Calculated properties

formula, symmetry, system, theory, remark, result, measured
SnBiSbS₄, -, freestanding sheet, GGA-PBE, -, average in-plane Young's modulus Y_2D 86.13 N/m, -
ordered CdS₀.₅Se₀.₅, P3m1, lattice fixed to that of Hg₂SSe, PET-OMat-S (machine-learned potential), -, compression modulus 41 GPa, -
ScRh₆C₂S₂, Pm, lattice fixed to that of ScRh₆C₂Se₂, GGA-PBE, -, density of states N(E) averaged over approximately E_F ± 0.4 eV 0.595 states/eV per atom, -
SrRuO3, I4/mcm, -, GGA-PBE, -, mean atomic volume 12.4 Å3/atom, SrRuO3 (Pnma): volume 12.08 Å³/atom (diffraction)
ordered Ge₀.₂Si₀.₈C, P3m1, -, GGA-PBE, -, calculated electronic band gap 1.79 eV, -
MnZrO₃, R3c, (0001) plane strained biaxially by -2%, GGA-PBE, doubtful, conduction-band effective mass 1.75 m_e, -
Ti₃VO₈, P4̄m2, [001] axis strained uniaxially by -3%, GGA-PBE, "doubtful: the average over energy may be far from the value at the Fermi level itself, and can even change the other way", density of states N(E) averaged over approximately E_F ± 0.4 eV 0.243 states/eV per atom; spin polarization ratio near the Fermi energy 85.31 %, -
Sn3S5Se, P3m1, -, GGA-PBE, doubtful: it includes the strain energy of another functional's geometry, formation energy from the elements -0.35 eV atom⁻¹, -
ZrTi₂V₂N₅, Immm, (001) plane strained biaxially by -0.5%, GGA-PBE, -, calculated electronic band gap 0.00 eV, -
β′-MgAg, -, -, PBE+D3(BJ), -, mean atomic volume 17.4 Å3/atom, volume 16.85 Å³/atom (diffraction)
CsLiSnN₂, P4̄m2, -, PBE0@PBE, -, calculated lowest direct band-gap energy E_dir 2.513 eV, -
Ba₂SrTi₃O₉, Amm2, -, rSCAN, -, conduction-band effective mass 0.73 m_e, -
ScCu2InO4, P-3m1, -, GGA-PBE, -, G_Hill 40.63 GPa; Young's modulus (Voigt–Reuss–Hill average) 110.2 GPa; elastic constant C11 181.3 GPa; elastic constant C12 67.07 GPa; elastic constant C13 94.72 GPa, -
Cd₃Pr, R3̄m, (0001) plane strained biaxially by +2%, DFT-LDA, -, density of states N(E) averaged over approximately E_F ± 0.4 eV 2.339 states/eV per atom; largest on-site spin moment 2.229 Bohr magnetons, -
SrGaAl₂Si, P3̄m1, -, r²SCAN, -, cell parameter a 4.167 Å; cell parameter along the c axis 15.45 Å; calculated density 3.422 g/cm³; average nearest-neighbor distance 2.688 Å; minimum first-shell coordination distance d_min of Al 2.550 Å; first-shell Al bond distance (max.) 2.952 Å, -
demicheleite-(Cl) (BiSCl), -, (001) plane strained biaxially by +3%, PET-OMat-S+D3(BJ) (machine-learned potential), -, mean atomic volume 25.8 Å3/atom, unstrained BiSCl (Pnma): volume 25.79 Å³/atom (diffraction)
TiMnRh₆, P6₃/mmc, -, GGA-PBE, -, total magnetic moment per atom 0.00 Bohr magnetons per atom, -
PtFeCo₃Ni₃, P4mm, -, r²SCAN, doubtful: it includes the strain energy of another functional's geometry, formation energy from the elements -0.07 eV atom⁻¹, -
T′-Pr2CuO4, I4/mmm, "+2.4% biaxial strain in the (001) plane, other dimensions held", r²SCAN, -, calculated electronic band gap 0.00 eV, -
half-Heusler ZrNiGe, -, -, GGA-PBE, -, mean atomic volume 17.2 Å3/atom, -
CuMnSb, I4̄m2, -, GGA-PBE, -, total magnetic moment per atom 0.00 Bohr magnetons per atom, -
Ta4Co6RhCu, Cm, "-2.4% biaxial strain in the (100) plane, other dimensions held", SevenNet-l3i5 (machine-learned potential), -, "total energy per atom referenced to zero strain 26.52 meV/atom; average in-plane normal stress (+ tensile, − compressive) -14.36 GPa", -
HfMoCSi, R3m, lattice fixed to that of TiMoCSi, r²SCAN, -, average nearest-neighbor distance 2.239 Å; Hf-site bond length averaged over the 3 nearest neighbours 2.185 Å, -
Ag₃Cu₂PdSn₂, R3m, -, GGA-PBEsol, -, mean atomic volume 16.5 Å3/atom, -